ordered Sc0.5Al0.5N (P4/mmm, no. 123), (110) slab, 8.7 Å film
functional: HSE06
computed minimum direct energy gap: 2.462 eV

WS2 (Cm, no. 8)
functional: SevenNet-l3i5+D3(BJ) (machine-learned potential)
V/N: 17.3 Å³ per atom
measured: WS2 (R3m): volume = 17.74 Å³/atom (diffraction)

AlTi (P4/nmm, no. 129), (100) slab, 7.0 Å film
functional: r2SCAN
E_surf: 1.81 J/m²

Zn2CdSSe2 (Cm, no. 8), (010) slab, 6.1 Å film
functional: PBE
average nearest-neighbor distance ⟨dNN⟩: 2.395 Å
film thickness t from the outermost nuclear positions: 4.595 Å
shortest interatomic distance d_min: 2.283 Å

Mo3WSe8, sheet
functional: HSE06@PBE
E_vac − E_VBM: 5.35 eV

4H-ZnS (P6_3mc, no. 186), substitutional P impurity at the S site (site 2 of 2), 1 in 16
functional: PBE
remark: doubtful: the moment doesn't fit the electron count, so bands are partly filled on this k-mesh
net spin magnetic moment per cell: 0.556 μB
largest single-site spin moment (m_max): 0.266 μB

WC-type WN, substitutional Nb impurity at the W site, 1 in 18
functional: PBE
substitution energy E_sub: -2.31 eV

SnGeO4 (I41md)
functional: PBEsol
V/N: 10.8 Å³ per atom